Within GGA-PBE, SnGeSe4 [I-4] is found to have a calculated largest gap near EF of 1.233 eV and a calculated electronic gap between occupied and empty levels of 1.233 eV.

The (11-20) surface of NbMoN2 [P63/mmc] (5.8 Å film) was studied in GGA-PBE, where its work function φ equals 3.7 eV.

GeSi3 [P2/m] was studied in PBE0, where its calculated largest gap near EF equals 1.748 eV and its calculated electronic gap between occupied and empty levels equals 1.748 eV.

Within revPBE, a neutral vacancy on the O sublattice (site 4 of 6) in HfZr3O8 [Amm2] (24-atom supercell) is found to have a calculated largest gap near EF of 2.798 eV and a calculated electronic gap between occupied and empty levels of 1.080 eV.

Experiment gives BN (F-43m) a volume of 5.91 Å³/atom (diffraction). r-BN [R3m] was studied in r2SCAN+rVV10, where its V/N equals 9 A^3/atom.

Rb2LiFeF6(11-20) surface [P-3m1] (film thickness 12.1 Å) was studied in GGA-PBE, where its electron affinity equals 4.7 eV.

In2GaP3 [P3m1] was studied in HSE06@PBE, where its calculated band gap Eg equals 1.3 eV.

A (010) film of TiSi (thickness ≈ 8 Å, Ta substituted for the outermost Ti) was studied in GGA-PBEsol, where its work function φ equals 4.0 eV.

In experiments on Mo2S3Se (alloy, P63/mmc), the optical gap is 1.79 eV (1 layer, photoluminescence). Mo2S3Se [Cm] was studied in HSE06@PBE, where its calculated band gap Eg equals 1.3 eV.

The (11-20) surface of CoPd [R-3m] (5.3 Å film) was studied in GGA-PBEsol, where its net spin moment equals 1.1 μ_B/atom.

InBP2 [R3m] was studied in PET-OMat-S (machine-learned potential), where its single-crystal elastic constant C44 equals 46.35 GPa.

Within PBE+D3(BJ), a sheet of TlGaSSe [P3m1] (1 layer thick) is found to have a formation enthalpy of -0.3 eV per atom.